1. Ba₂CdB₆O₁₂ [R3̄], applied [11̄00]–[0001] shear of +4.5%: HSE06@PBE calculated lowest direct bandgap 6.373 eV
2. Sn₂ZrS₆ [P3̄m1]: HSE06@PBE calculated lowest direct bandgap 2.448 eV
3. AgLaO₂ [R3̄m]: DFT (PBE) calculated lowest direct bandgap 3.046 eV
4. SbNbC₂, free-standing 2D crystal, uniaxial strain of +2.4% in the sheet plane, transverse to the shortest primitive vector: DFT (PBE) calculated lowest direct bandgap 1.640 eV
5. AlVC₂ [R3m]: DFT (PBE) calculated lowest direct bandgap 1.470 eV
6. K₃TaNb₂O₉ [P4mm], ε = +3% along [110], all other strain components zero: HSE06@PBE calculated lowest direct bandgap 4.002 eV
7. matlockite (PbFCl) [P4/nmm], -3% biaxial strain in the (100) plane: GW (G₀W₀@PBE) calculated lowest direct bandgap 5.387 eV; vs lab value: unstrained PbFCl (P4/nmm): band gap = 5.2 eV (single crystal, reflection spectroscopy)
8. Ba₂BiNbO₆ [Fm3̄m]: hybrid DFT (HSE06) calculated lowest direct bandgap 3.272 eV; vs lab value: Ba2BiNbO6 (double perovskite, R-3): smallest direct gap = 3.24 eV (film, UV-vis transmission and reflection)
9. CsSb₄F₁₃ [I4̄]: HSE06@PBE calculated lowest direct bandgap 6.161 eV
10. GeSi₅ [I4̄m2], 2 GPa: PBEsol+SOC calculated lowest direct bandgap 0.426 eV
11. Sn2SSe [Pmn21], +2% biaxial strain in the (010) plane, other dimensions held: GW (G₀W₀@PBE) calculated lowest direct bandgap 1.356 eV
12. LaScSi2O7 [C2], at 16 GPa: PBE0 calculated lowest direct bandgap 7.833 eV
13. sodium indate (NaInO₂) [R3̄m], lattice parameters set to AgInO₂ values: GLLB-SC calculated lowest direct bandgap 4.028 eV; vs lab value: unstrained NaInO2 (R-3m): band gap = 3.9 eV (powder)
14. Ga₃AlP₂As₂ [Amm2], -1.2% [010] uniaxial strain: HSE06@PBE calculated lowest direct bandgap 1.792 eV
15. Hf₂GeO₆ [I4/mmm], 8 GPa: SCAN calculated lowest direct bandgap 1.057 eV
16. rock-salt sodium fluoride [Fm3̄m]: DFT-LDA calculated lowest direct bandgap 6.338 eV; vs lab value: band gap = 11.6 eV (NaCl structure)